[r2SCAN+rVV10] GaY4N3 (21-30) surface [P6_3/mmc]: WF = 2.42 eV
[the RPA on formation and cohesion (on r2SCAN's orbitals)] NaCl-type LaAs: random-phase-approximation (RPA) formation energy = -1.67 eV per atom [lab value: formation enthalpy -73 kcal/mol, or -1.58 eV/atom (NaCl structure)]
[DFT (r2SCAN)] NiLaAs2 [I-4m2]: formation energy from the elements = -1.03 eV per atom
[hybrid DFT (HSE06)] HfGe2O6 [P4_2/mnm]: calculated minimum direct band gap = 4.49 eV
[r2SCAN+rVV10] Pr3CBr5 [P-1]: compression modulus = 24 GPa
[DFT (r2SCAN)] AuRu4Sc5 [P4/mmm]: net magnetic moment μ = 0.00 μ_B/atom
[DFT (r2SCAN)] In3Pt2Tb3 (10-10) surface [P-62m]: WF = 3.80 eV
[r2SCAN+rVV10] SnPd3Ba [Imma]: mean atomic volume = 23.6 Å³/atom
[r2SCAN+rVV10] Sc4GeS3 [I4/mmm]: formation energy from the elements = -1.89 eV per atom
[r2SCAN+rVV10] Sn2ZnBeAs4 (102) surface [I-4]: E_surf = 0.92 J/m2
[DD-RSH-CAM] cubic ZrBaO3: calculated DD-RSH-CAM band gap = 5.84 eV [lab value: band gap 5.3 eV (cubic perovskite)]
[DFT (r2SCAN)] Zr3GeO8 (001) surface [I-42m]: electron affinity (semilocal DFT) = 3.30 eV, ionization potential (semilocal DFT) = 7.94 eV
[hybrid DFT (HSE06)] ReTe8Se7O32 [P1]: calculated bandgap = 2.62 eV
[DFT (r2SCAN)] ZnKP [P6_3/mmc]: mean atomic volume = 24.1 Å³/atom [lab value: volume 24.48 Å³/atom (diffraction)]
[HSE06+D3] GaAlSbAs [R3m]: calculated minimum direct band gap = 0.35 eV, calculated band-gap energy (incl. SOC) = 0.14 eV, ρ_calc = 4.86 g/cm³, E_compound − E_competing phases = 99 meV/atom
[DFT (r2SCAN)] Nb2CaO6 [Pnma]: mean atomic volume = 12.4 Å³/atom [lab value: Nb2CaO6 (Pbcn): volume 12.41 Å³/atom (diffraction)]
[r2SCAN+rVV10] CdIn4As4Se [R3m], (11-20) surface: E_surf = 0.65 J/m2
[r2SCAN+rVV10] Sc2YLaTe6 [P2_1/c]: net magnetic moment μ = 0.00 μ_B/atom
[DFT (r2SCAN)] OsNi2 [Immm]: average vacancy-set energy = 1.60 eV
[DFT (r2SCAN)] SiO2 [I-42d], interstitial Au: binding energy Eb of one inserted Au atom = -3.64 eV, volume change on inserting one Au atom = 27.8 Å3, change in total magnetic moment of the cell on adding one Au atom = 1 Bohr magnetons
[hybrid DFT (HSE06)] Al2SiTe [I-42d]: hole Fermi surface complexity factor (HSE06) = 0.8, hole mass mh along the lowest-mass direction with the HSE06 hybrid functional = 0.46 m0, HSE06 hole effective mass along the heaviest direction = 0.63 m0, min[E_VB1(k) − E_VB2(k)] for the top two valence bands near the VBM (HSE06) = 0.08 eV, assured HSE06 complexity factor for holes = 0.8, assured hole density-of-states effective mass (HSE06) = 0.44 m0
[r2SCAN+rVV10] LiSbF4 [P2_12_12_1], non-spin-polarized: mean atomic volume = 13.1 Å³/atom
[hybrid DFT (HSE06)] zinc-blende MgSe: calculated bandgap = 3.68 eV [lab value: band gap 4.05 eV (zinc blende, 300 K)]
[r2SCAN+rVV10] AlSb [F-43m]: energy cost of the most favourable interchange of two atoms of different species = 2.64 eV